| Formula | Symmetry | Functional | Remark | Result | experiment |
|---|---|---|---|---|---|
| Hf₂W₃ | R-3m | PET-OMAD-S (machine-learned potential) | - | elastic modulus C44 49.63 GPa; Poisson's ratio (Voigt–Reuss–Hill average) 0.374; longitudinal sound speed in the polycrystalline material 3.869 km s⁻¹; polycrystalline transverse sound velocity 1.733 km s⁻¹; θ_D^el 225.0 K | - |
| InGaNAs | P3m1 | PBEsol | - | elastic modulus C44 32.70 GPa; Poisson's ratio (Voigt–Reuss–Hill average) 0.305; longitudinal sound speed in the polycrystalline material 4.828 km s⁻¹; polycrystalline transverse sound velocity 2.557 km s⁻¹; θ_D^el 319.7 K | - |
| Hf₂V₂W₃ | R-3m | SevenNet-0 (machine-learned potential) | - | elastic modulus C44 14.30 GPa; Poisson's ratio (Voigt–Reuss–Hill average) 0.467; longitudinal sound speed in the polycrystalline material 3.917 km s⁻¹; polycrystalline transverse sound velocity 0.974 km s⁻¹; θ_D^el 129.5 K | - |
| Ti₃RuAg₄ | P4/mmm | PBEsol | - | elastic modulus C44 55.25 GPa; largest on-site spin moment 0.496 μ_B | - |
| Ga7As4Sb3 | R3m | PBEsol | - | elastic modulus C44 31.93 GPa; Poisson's ratio (Voigt–Reuss–Hill average) 0.257; Vickers hardness H_V from an empirical formula 5.205 GPa; longitudinal sound speed in the polycrystalline material 4.407 km s⁻¹; polycrystalline transverse sound velocity 2.519 km s⁻¹; θ_D^el 284.3 K | - |
| BaAl₂TiO₆ | R-3 | rigid-ion Morse (force field) | - | elastic modulus C44 19.51 GPa; Poisson's ratio (Voigt–Reuss–Hill average) 0.305; longitudinal sound speed in the polycrystalline material 6.186 km s⁻¹; polycrystalline transverse sound velocity 3.274 km s⁻¹; θ_D^el 455.2 K | - |
| Y₂ZrInN | P4/mmm | SevenNet-0 (machine-learned potential) | - | elastic modulus C44 28.71 GPa; Poisson's ratio (Voigt–Reuss–Hill average) 0.320; longitudinal sound speed in the polycrystalline material 4.747 km s⁻¹; polycrystalline transverse sound velocity 2.441 km s⁻¹; θ_D^el 294.6 K | - |
| Zn₂Si | Fm-3m | PBEsol | - | elastic modulus C44 30.86 GPa; Poisson's ratio (Voigt–Reuss–Hill average) 0.366; longitudinal sound speed in the polycrystalline material 4.638 km s⁻¹; polycrystalline transverse sound velocity 2.130 km s⁻¹; θ_D^el 281.3 K | - |
| MgPdZn2 | I4/mmm | PET-MAD-S 1.6 (machine-learned potential) | - | elastic modulus C44 58.20 GPa; Poisson's ratio (Voigt–Reuss–Hill average) 0.362 | - |
| Fe2Ni2In | R-3m | SevenNet-0 (machine-learned potential) | - | elastic modulus C44 31.44 GPa; Poisson's ratio (Voigt–Reuss–Hill average) 0.430; longitudinal sound speed in the polycrystalline material 4.409 km s⁻¹; polycrystalline transverse sound velocity 1.544 km s⁻¹; θ_D^el 220.8 K | - |
| SrAu2Sn2 | I4/mmm | MACE-MPA-0 (machine-learned potential) | - | elastic modulus C44 15.60 GPa; Poisson's ratio (Voigt–Reuss–Hill average) 0.384; longitudinal sound speed in the polycrystalline material 2.833 km s⁻¹; polycrystalline transverse sound velocity 1.228 km s⁻¹; θ_D^el 139.1 K | - |
| CdSn₃S₄ | P4/mmm | PBEsol | - | elastic modulus C44 15.81 GPa; Poisson's ratio (Voigt–Reuss–Hill average) 0.301; longitudinal sound speed in the polycrystalline material 4.307 km s⁻¹; polycrystalline transverse sound velocity 2.298 km s⁻¹; θ_D^el 269.8 K | - |
| Gd3ZrO | P-4m2 | r2SCAN | - | elastic modulus C44 52.62 GPa; Poisson's ratio (Voigt–Reuss–Hill average) 0.250; longitudinal sound speed in the polycrystalline material 3.726 km s⁻¹; polycrystalline transverse sound velocity 2.150 km s⁻¹; θ_D^el 247.6 K | - |
| RuCuGa₂ | Fm-3m | LDA | - | elastic modulus C44 78.25 GPa; Poisson's ratio (Voigt–Reuss–Hill average) 0.437 | - |
| Al3AsSb2 | I-4m2 | PET-OMat-S+D3(BJ) (machine-learned potential) | - | elastic modulus C44 41.52 GPa; Poisson's ratio (Voigt–Reuss–Hill average) 0.275; Vickers hardness H_V from an empirical formula 4.823 GPa; longitudinal sound speed in the polycrystalline material 5.000 km s⁻¹; polycrystalline transverse sound velocity 2.788 km s⁻¹; θ_D^el 308.4 K | - |
| In₂NiCu | P4/mmm | PET-OMat-S (machine-learned potential) | - | elastic modulus C44 38.81 GPa; Poisson's ratio (Voigt–Reuss–Hill average) 0.386; longitudinal sound speed in the polycrystalline material 3.753 km s⁻¹; polycrystalline transverse sound velocity 1.619 km s⁻¹; θ_D^el 214.8 K | - |
| RuAl₂ | I4/mmm | PET-OMAD-S (machine-learned potential) | - | elastic modulus C44 146.8 GPa; Poisson's ratio (Voigt–Reuss–Hill average) 0.231; longitudinal sound speed in the polycrystalline material 7.038 km s⁻¹; polycrystalline transverse sound velocity 4.163 km s⁻¹; θ_D^el 574.3 K | RuAl2 (orthorhombic TiSi2 type, Fddd): Debye temperature = 520 K (ceramic, from elastic constants, ultrasonic pulse echo) |
| Y₂TeS | P6₃/mmc | PET-MAD-S 1.6 (machine-learned potential) | - | elastic modulus C44 60.33 GPa; Poisson's ratio (Voigt–Reuss–Hill average) 0.248; longitudinal sound speed in the polycrystalline material 4.774 km s⁻¹; polycrystalline transverse sound velocity 2.764 km s⁻¹; θ_D^el 312.5 K | - |
| Ba2Sr2As2O | I4/mmm | SevenNet-0 (machine-learned potential) | - | elastic modulus C44 16.47 GPa; Poisson's ratio (Voigt–Reuss–Hill average) 0.285; longitudinal sound speed in the polycrystalline material 3.752 km s⁻¹; polycrystalline transverse sound velocity 2.056 km s⁻¹; θ_D^el 219.3 K | - |
| YScIn₂N₄ | P4mm | PET-OMAD-S (machine-learned potential) | - | elastic modulus C44 115.6 GPa; Poisson's ratio (Voigt–Reuss–Hill average) 0.241; longitudinal sound speed in the polycrystalline material 6.689 km s⁻¹; polycrystalline transverse sound velocity 3.905 km s⁻¹; θ_D^el 552.8 K | - |
| Hg₅S₄Te | I-4m2 | Stillinger-Weber (force field) | - | elastic modulus C44 25.74 GPa; Poisson's ratio (Voigt–Reuss–Hill average) 0.352; longitudinal sound speed in the polycrystalline material 3.352 km s⁻¹; polycrystalline transverse sound velocity 1.601 km s⁻¹; θ_D^el 179.6 K | - |
| La₂Al₂Te | R-3m | PET-MAD-S 1.6 (machine-learned potential) | - | elastic modulus C44 38.87 GPa; Poisson's ratio (Voigt–Reuss–Hill average) 0.253; longitudinal sound speed in the polycrystalline material 4.385 km s⁻¹; polycrystalline transverse sound velocity 2.522 km s⁻¹; θ_D^el 270.8 K | - |
| Hf₂VMo₂ | R-3m | PET-MAD-S 1.6 (machine-learned potential) | - | elastic modulus C44 58.49 GPa; Poisson's ratio (Voigt–Reuss–Hill average) 0.346; longitudinal sound speed in the polycrystalline material 4.461 km s⁻¹; polycrystalline transverse sound velocity 2.164 km s⁻¹; θ_D^el 279.9 K | - |
| SrIn₂Se₄ | I422 | PET-OMat-S (machine-learned potential) | - | elastic modulus C44 12.42 GPa; Poisson's ratio (Voigt–Reuss–Hill average) 0.266; longitudinal sound speed in the polycrystalline material 3.038 km s⁻¹; polycrystalline transverse sound velocity 1.716 km s⁻¹; θ_D^el 182.3 K | - |
| PdPtAgAl | I4/mmm | SevenNet-0 (machine-learned potential) | - | elastic modulus C44 53.56 GPa; Poisson's ratio (Voigt–Reuss–Hill average) 0.408; longitudinal sound speed in the polycrystalline material 4.175 km s⁻¹; polycrystalline transverse sound velocity 1.648 km s⁻¹; θ_D^el 222.8 K | - |
| L12 Cu₃Al | Pm-3m | PBEsol | - | elastic modulus C44 98.04 GPa; Poisson's ratio (Voigt–Reuss–Hill average) 0.342 | - |
| Pd2AgZn6 | P-62m | MACE-MPA-0 (machine-learned potential) | - | elastic modulus C44 14.06 GPa; Poisson's ratio (Voigt–Reuss–Hill average) 0.395; longitudinal sound speed in the polycrystalline material 3.793 km s⁻¹; polycrystalline transverse sound velocity 1.579 km s⁻¹; θ_D^el 214.3 K | - |
| Ca₂NiPd | Fm-3m | LDA | - | elastic modulus C44 31.85 GPa; Poisson's ratio (Voigt–Reuss–Hill average) 0.358; longitudinal sound speed in the polycrystalline material 4.248 km s⁻¹; polycrystalline transverse sound velocity 1.999 km s⁻¹; θ_D^el 250.4 K | - |
| stishovite (SiO₂) | - | PET-OMAD-S (machine-learned potential) | - | elastic modulus C44 236.2 GPa; Poisson's ratio (Voigt–Reuss–Hill average) 0.209; longitudinal sound speed in the polycrystalline material 11.42 km s⁻¹; polycrystalline transverse sound velocity 6.923 km s⁻¹; θ_D^el 1145 K | C44 = 252 GPa (stishovite (rutile structure), 298 K), Poisson's ratio = 0.217 (stishovite), longitudinal speed of sound = 11.92 km/s (stishovite, 300 K), transverse speed of sound = 7.174 km/s (polycrystal, ultrasonic), Debye temperature = 1217 K (stishovite, from elastic constants, from room-temperature mean sound velocity) |
| Ru4CuAl5 | P-6m2 | MACE-MPA-0 (machine-learned potential) | - | elastic modulus C44 85.32 GPa; Poisson's ratio (Voigt–Reuss–Hill average) 0.296; longitudinal sound speed in the polycrystalline material 5.942 km s⁻¹; polycrystalline transverse sound velocity 3.200 km s⁻¹; θ_D^el 442.6 K | - |
| Cs₂MoBr₅ | P4/mmm | HISS | not the ground state | elastic modulus C44 5.00 GPa; largest on-site spin moment 2.452 μ_B; Poisson's ratio (Voigt–Reuss–Hill average) 0.251; longitudinal sound speed in the polycrystalline material 2.223 km s⁻¹; polycrystalline transverse sound velocity 1.283 km s⁻¹; θ_D^el 123.9 K | - |
| NiAuAl₂ | P3m1 | EAM (force field) | doubtful: it relaxed to a cell whose proportions differ from the given one's by over 8% | elastic modulus C44 21.94 GPa; Poisson's ratio (Voigt–Reuss–Hill average) 0.374; longitudinal sound speed in the polycrystalline material 4.168 km s⁻¹; polycrystalline transverse sound velocity 1.871 km s⁻¹; θ_D^el 251.1 K | - |